## RbKMgH4 (rubidium potassium magnesium hydride) (I4mm)
PBEsol results
unit-cell parameter a: 4.054 angstrom
lattice parameter c: 13.77 angstrom

## Zr3Fe2Cu intermetallic (P4/mmm)
r2SCAN results
unit-cell parameter a: 3.152 angstrom
lattice parameter c: 9.806 angstrom
ρ_calc: 7.650 g/cm³
mean NN distance: 2.750 angstrom
mean bond length at the Zr site for 8-fold coordination: 2.764 angstrom

## ordered Ta5Ge2.5Si0.5 (I422), gallium substitutional on germanium (Ga(Ge)) (9-fold site), 5% Ga
r2SCAN results
unit-cell parameter a: 6.606 angstrom
lattice parameter c: 12.03 angstrom
average nearest-neighbor distance at the 9-coordinate dopant site: 2.642 angstrom
relative variation of the volume per atom: -0.003 %

## ScBi3S6 (R-3), I substituting for S (site 1 of 2), 4.17% I
PBEsol results
unit-cell parameter a: 11.43 angstrom
lattice parameter c: 13.81 angstrom
average nearest-neighbor distance at the 4-coordinate dopant site: 3.188 angstrom
relative variation of the volume per atom: 1.295 %

## FePt2Ni intermetallic (P4/mmm)
r2SCAN results
unit-cell parameter a: 3.857 angstrom
lattice parameter c: 3.639 angstrom
lab value: a = 3.871, c = 3.635 Å (ferronickelplatinum)

## Ba3SrRu2O9 (barium strontium ruthenium oxide) (P-3m1)
PBEsol results
unit-cell parameter a: 5.801 angstrom
lattice parameter c: 7.264 angstrom

## alpha-quartz silicon(IV) oxide, selenium substitutional on oxygen (Se(O)), 1 in 18
HSE06 results
unit-cell parameter a: 5.051 angstrom
lattice parameter c: 5.560 angstrom
average nearest-neighbor distance at the 2-coordinate dopant site: 2.237 angstrom
relative variation of the volume per atom: 6.443 %

## chalcopyrite copper thiogallate, carbon substitutional on gallium (C(Ga)), 25% C
r2SCAN results
unit-cell parameter a: 5.255 angstrom
lattice parameter c: 10.31 angstrom
average nearest-neighbor distance at the 4-coordinate dopant site: 2.066 angstrom
relative variation of the volume per atom: -4.425 %

## BaBiBO4 (P-1)
HSE06 results
unit-cell parameter a: 5.150 angstrom
b lattice parameter: 6.573 angstrom
lattice parameter c: 7.160 angstrom

## InGaAl6N8 (indium gallium aluminum nitride) (P3m1), silicon substitutional on aluminum (Si(Al)) (site 5 of 6), 4.17% Si
r2SCAN results
unit-cell parameter a: 3.161 angstrom
lattice parameter c: 20.59 angstrom
average nearest-neighbor distance at the 4-coordinate dopant site: 1.800 angstrom
relative variation of the volume per atom: 0.038 %

## Hf2Ti2GeSi7 (C2)
r2SCAN results
unit-cell parameter a: 8.739 angstrom
b lattice parameter: 8.487 angstrom
lattice parameter c: 4.937 angstrom

## Y2Cu4SnGe3 (C222)
PBEsol results
unit-cell parameter a: 5.774 angstrom
b lattice parameter: 5.786 angstrom
lattice parameter c: 10.32 angstrom

## In3NAsSb (Imm2), phosphorus substitutional on nitrogen (P(N)), 1 in 5
r2SCAN results
unit-cell parameter a: 4.203 angstrom
b lattice parameter: 4.216 angstrom
lattice parameter c: 17.70 angstrom
average nearest-neighbor distance at the 4-coordinate dopant site: 2.673 angstrom
relative variation of the volume per atom: 3.119 %

## HfAuAl intermetallic (P63/mmc)
r2SCAN results
unit-cell parameter a: 4.419 angstrom
lattice parameter c: 6.328 angstrom

## omega-titanium, chromium on a lattice site (Cr(Ti)) (11-fold site), 1 in 36
r2SCAN results
unit-cell parameter a: 4.559 angstrom
lattice parameter c: 2.808 angstrom
average nearest-neighbor distance at the 11-coordinate dopant site: 2.817 angstrom
relative variation of the volume per atom: -0.955 %

## Zr2Pd2Cu2GaAl (P-4m2)
r2SCAN results
unit-cell parameter a: 4.450 angstrom
lattice parameter c: 6.369 angstrom
ρ_calc: 8.152 g/cm³
mean NN distance: 2.728 angstrom
mean bond length at the Al site for 8-fold coordination: 2.722 angstrom

## La3Zn2Sn2 intermetallic (Immm)
r2SCAN results
unit-cell parameter a: 4.473 angstrom
b lattice parameter: 4.632 angstrom
lattice parameter c: 19.38 angstrom

## Cs2SrSn2S4 (cesium strontium tin sulfide) (C2/m)
HSE06 results
unit-cell parameter a: 18.15 angstrom
b lattice parameter: 4.158 angstrom
lattice parameter c: 8.824 angstrom
ρ_calc: 4.041 g/cm³
mean NN distance: 2.794 angstrom
conventional-cell β: 117.4 deg

## MgScRh4 (F-43m), Li substituting for Mg, 1 in 4
r2SCAN results
unit-cell parameter a: 7.262 angstrom
average nearest-neighbor distance at the 16-coordinate dopant site: 3.034 angstrom
relative variation of the volume per atom: -0.420 %

## Ba2LaTaO6 (barium lanthanum tantalum oxide) (C2/m), molybdenum substitutional on tantalum (Mo(Ta)), 1 in 4
HSE06 results
unit-cell parameter a: 10.48 angstrom
b lattice parameter: 6.087 angstrom
lattice parameter c: 6.145 angstrom
average nearest-neighbor distance at the 6-coordinate dopant site: 1.975 angstrom
relative variation of the volume per atom: -0.415 %

## MnFeCo2Ni4 intermetallic (P4mm), zinc substitutional on nickel (Zn(Ni)) (next to 4 Co, 4 Fe and 4 Ni), 1 in 16
r2SCAN results
unit-cell parameter a: 3.511 angstrom
lattice parameter c: 7.236 angstrom
average nearest-neighbor distance at the 12-coordinate dopant site: 2.516 angstrom
relative variation of the volume per atom: 0.554 %

## ordered PbSe0.5Te0.5 (Pmm2), bismuth substitutional on selenium (Bi(Se)), 1 in 8
r2SCAN results
unit-cell parameter a: 4.507 angstrom
b lattice parameter: 6.387 angstrom
lattice parameter c: 4.579 angstrom
average nearest-neighbor distance at the 6-coordinate dopant site: 3.286 angstrom
relative variation of the volume per atom: 0.569 %

## Ba2SnTiO6 (barium tin titanium oxide) (Fm-3m)
r2SCAN results
unit-cell parameter a: 8.132 angstrom

## Fr3TeSe (P3), Cl substituting for Se, 1 in 6
PBEsol results
unit-cell parameter a: 9.552 angstrom
lattice parameter c: 6.054 angstrom
⟨dNN⟩ at the dopant site: 3.473 angstrom
relative variation of the volume per atom: -0.493 %

## Sn2ZnO3 (tin zinc oxide) (Pmn21)
HSE06 results
unit-cell parameter a: 3.324 angstrom
b lattice parameter: 4.987 angstrom
lattice parameter c: 14.46 angstrom
ρ_calc: 4.862 g/cm³
mean NN distance: 1.995 angstrom
mean bond length at the Zn site for 3-fold coordination: 1.902 angstrom

## ordered Bi2S0.5Te2.5 (P1), germanium substitutional on bismuth (Ge(Bi)) (site 4 of 4), 1 in 12
rVV10 results
unit-cell parameter a: 4.391 angstrom
b lattice parameter: 7.601 angstrom
lattice parameter c: 10.51 angstrom
average nearest-neighbor distance at the 6-coordinate dopant site: 3.097 angstrom
relative variation of the volume per atom: -2.143 %

## Y4SiPTe2 (P2/m)
r2SCAN results
unit-cell parameter a: 7.244 angstrom
b lattice parameter: 4.182 angstrom
lattice parameter c: 7.460 angstrom

## La4N2O3 (C2/m)
HSE06 results
unit-cell parameter a: 12.18 angstrom
b lattice parameter: 3.683 angstrom
lattice parameter c: 9.371 angstrom
ρ_calc: 6.069 g/cm³
mean NN distance: 2.396 angstrom
conventional-cell β: 124.7 deg

## orthorhombic silver aluminium oxide, gallium substitutional on silver (Ga(Ag)), 12.5% Ga
PBEsol results
unit-cell parameter a: 5.473 angstrom
b lattice parameter: 6.961 angstrom
lattice parameter c: 5.259 angstrom
average nearest-neighbor distance at the 4-coordinate dopant site: 2.281 angstrom
relative variation of the volume per atom: -0.521 %

## GaS (R-3m)
HSE06+D3 results
unit-cell parameter a: 3.589 angstrom
lattice parameter c: 23.66 angstrom
lab value: a = 3.605, c = 23.45 Å (3-layer polytype, powder X-ray diffraction)

## Ru5Co7 intermetallic (P3m1), nickel substitutional on ruthenium (Ni(Ru)) (site 4 of 5), 6.67% Ni
PBEsol results
unit-cell parameter a: 2.587 angstrom
lattice parameter c: 24.15 angstrom
average nearest-neighbor distance at the 12-coordinate dopant site: 2.568 angstrom
relative variation of the volume per atom: -0.853 %

## Fr2CrSe2 (Ibam), Fe substituting for Cr, 1 in 6
PBEsol results
unit-cell parameter a: 7.459 angstrom
b lattice parameter: 14.56 angstrom
lattice parameter c: 6.655 angstrom
average nearest-neighbor distance at the 4-coordinate dopant site: 2.470 angstrom
relative variation of the volume per atom: -0.602 %